compound; space group; case; functional; remark; result; experiment
MgSnSeTe; P63mc; -; vdW-DF; -; calculated band gap 0.9 eV; -
Y2AuPd3; P4mm; +1% uniaxial strain along [100]; HSE06; -; "energy relative to the unstrained cell 0.419 meV/atom; uniaxial stress, positive in tension 0.643 GPa"; -
CoGe2; C2/m; -; r2SCAN+rVV10; -; calculated band gap 0.0 eV; CoGe2 (phase not stated): band gap = 0 eV (metallic, no gap)
Ge2CuS3; P-3m1; -; HSE06; -; density of states within about 0.2 eV of the Fermi level 0.311 states/eV per atom; -
Fe7Ni; Pmmm; +2% biaxial strain in the (100) plane; PBEsol; -; "density of states within about 0.2 eV of the Fermi level 1.104 states/eV per atom; spin polarisation near the Fermi level -13.80 %; largest spin moment on one atom 2.578 μB; mean in-plane stress, positive in tension 4.059 GPa"; -
scheelite-type RbReO4; -; +2% biaxial strain in the (100) plane; r2SCAN; -; volume 19 Å³ per atom; -
BaZn2As2; P-3m1; +2% biaxial strain in the (0001) plane; r2SCAN-L; -; calculated smallest direct gap 0.331 eV; -
C7H3ClN2O2; P-1; -; HSE06+D3; -; calculated band gap 3.9 eV; -
Ba2PbO2S2; P21/m; -; r2SCAN; -; "density 5.722 g/cm³; mean distance to the nearest neighbour 2.373 Å; lattice constant a 6.939 Å; lattice constant b 6.337 Å; lattice constant c 7.919 Å; β of the conventional cell 105.6 °"; -
Cu2HgSnSeS2Te; Cm; -; PBEsol; -; "density of states within about 0.2 eV of the Fermi level 0.082 states/eV per atom; shear modulus (Hill average) 21.26 GPa; Young's modulus (Hill average) 57.41 GPa; Poisson's ratio (Hill average) 0.350; longitudinal speed of sound in a polycrystal 3.829 km/s; transverse speed of sound in a polycrystal 1.838 km/s"; -
MgLaScO4; Aem2; -; r2SCAN; -; "lattice constant a 5.494 Å; lattice constant b 5.448 Å; lattice constant c 11.79 Å; density 5.120 g/cm³; mean distance to the nearest neighbour 2.023 Å"; -
Li2GeO3; Imm2; -; PBEsol; -; calculated smallest direct gap 3.029 eV; Li2GeO3 (Cmc21): optical gap = 6.0 eV
Ag2FeGeSe4; Pmn21; -; HSE06; not the ground state; calculated band gap 0.9 eV; -
Nb7Co6 μ phase; -; +1.5% uniaxial strain along [11-20]; PBEsol; -; volume 14 Å³ per atom; -
Sc4AsS4; C2/m; -; r2SCAN; -; elastic Debye temperature 464.5 K; -
Sr2LuBiO6; C2/m; -1.6% biaxial strain in the (010) plane; PBEsol; -; volume 14 Å³ per atom; -